orthorhombic RuCo2NiSi8 [Pmmm, #47] was studied in DFT (PBEsol), where its lowest q = 0 optical phonon frequency ν_opt (minus sign if imaginary) equals 109.2 cm⁻¹.
Within r2SCAN+rVV10, hexagonal CsNiI3 [P6_3/mmc, #194] is found to have an electron effective mass m* of 1.89 m_0.
3C-silicon carbide (-1% biaxial strain parallel to (001)) was studied in DFT (PBEsol), where its volume equals 10.2 A^3/atom. In the lab, unstrained SiC (F-43m) shows a volume of 10.35 Å³/atom (diffraction).
Within DFT (PBEsol), CaRuO3 [Imma] is found to have an enthalpy of formation of -1.88 eV atom⁻¹.
Ti6GaBSb [P-6] (at 12 GPa) was studied in DFT-LDA, where its N(E) within ~0.2 eV of E_F equals 0.633 states/eV per atom.
SrPbZr2O6 [I-42m] (-1.5% biaxial strain in the (001) plane) was studied in MACE-MPA-0 (machine-learned potential), where its lowest q = 0 optical phonon frequency ν_opt (minus sign if imaginary) equals -82.40 cm⁻¹.
Within Tersoff (force field), tetragonal ordered Ge0.9Si0.1 [I-4m2, #119] (-2.4% biaxial strain parallel to (001)) is found to have a volume of 21.6 A^3/atom.
rhombohedral ordered CdSe0.5Te0.5 [R3m, #160] was studied in HSE06@PBE, where its calculated bandgap energy equals 0.93 eV.